Computed values

ω-Ti, +3% biaxial strain in the (10-10) plane, other dimensions held by DFT (PBE) => calculated band-gap energy 0.0 eV [measured: unstrained Ti (P63/mmc): band gap = 0 eV (a metal, no gap)]
ZnMnSSe [R3m, No. 160] by DFT (PBEsol) (remark: not the ground state) => calculated band-gap energy 0.0 eV
Ruddlesden-Popper Sr2SnO4 [I4/mmm, No. 139] by DFT (PBE) => calculated band-gap energy 2.2 eV [measured: Sr2SnO4 (Cmce): optical gap = 4.6 eV (roughly, at an unstated temperature, by optical absorption)]
AgBiPCl, nanosheet, +1% biaxial strain in its plane by HSEsol => calculated band-gap energy 1.2 eV
InGa2P3 [P3m1, No. 156], -1% uniaxial strain along [0001] by GW (G₀W₀@PBE) => calculated band-gap energy 1.8 eV
Ga2AlAs3 [P3m1, No. 156] by HSE06@PBE => calculated band-gap energy 1.7 eV
CsSnBrCl2 [P4/mmm, No. 123] by DFT (PBE) => calculated band-gap energy 0.7 eV [measured: CsSnBrCl2 (alloy, Pm-3m): band gap = 2.42 eV (diffuse reflectance)]
Ga3Al2N5 [I-4m2] by HSE06+D3(BJ) => calculated band-gap energy 3.6 eV [measured: Al0.4Ga0.6N (alloy, wurtzite, P63mc): band gap = 4.22 eV (film, 295 K, optical transmission)]
Ba2ZrTiO6 [P4mm, No. 99], -1% uniaxial strain along [100] by DFT (PBE) => calculated band-gap energy 2.5 eV [measured: unstrained Ba2ZrTiO6 (alloy, Pm-3m): band gap = 3.3 eV (diffuse reflectance)]
Hf4N3 [I4/mmm, No. 139], +1% biaxial strain in the (001) plane by vdW-DF-cx => calculated band-gap energy 0.0 eV
CdZnTe2 [P3m1, No. 156] by HSE06@PBE => calculated band-gap energy 1.5 eV
GaAl5P6 [Pmm2], on the lattice of GaAl5As6 by DFT (r2SCAN) => calculated band-gap energy 2.1 eV
LaScO3 [P3m1, No. 156], on the lattice of LaYO3 by hybrid DFT (HSE06) => calculated band-gap energy 4.9 eV [measured: unstrained LaScO3 (Pnma): band gap = 6.0 eV (onset of optical conductivity)]
W3MoO12 [P4/mmm, No. 123] by WC => calculated band-gap energy 0.2 eV
PdNi3 [Fm-3m], at 6 GPa by DFT (PBE) => calculated band-gap energy 0.0 eV
PbRuSb2 [R3m, No. 160], at 4 GPa by DFT (PBEsol) => calculated band-gap energy 0.0 eV
wurtzite CuCl, +1.5% biaxial strain in the (0001) plane by GFN1-xTB (tight binding) => calculated band-gap energy 1.8 eV [measured: unstrained CuCl (F-43m): band gap = 3.4 eV (4 K)]
Hf3ZrO8 [Amm2, No. 38], +1.5% biaxial strain in the (001) plane by HSE06@PBE => calculated band-gap energy 6.1 eV
InP by DFT (PBE) => calculated band-gap energy 0.4 eV [measured: band gap = 1.3 eV (p-type)]
GaAl2As3 [Cmcm], at 8 GPa by r²SCAN+rVV10 => calculated band-gap energy 0.0 eV
GeBi2Se2Te2, nanosheet by DFT (PBE) => calculated band-gap energy 0.5 eV
baddeleyite-type TaNO, -2.4% uniaxial strain along [001] by HSE06@PBE => calculated band-gap energy 3.2 eV [measured: unstrained TaNO (P21/c): optical gap = 2.4 eV (at an unstated temperature, by diffuse reflectance)]
SnSiO4 [P2], +2% biaxial strain in the (001) plane by HSE06@PBE => calculated band-gap energy 4.4 eV
MnSiO3 [R3c], at 2.5 GPa by DFT (PBEsol) => calculated band-gap energy 2.3 eV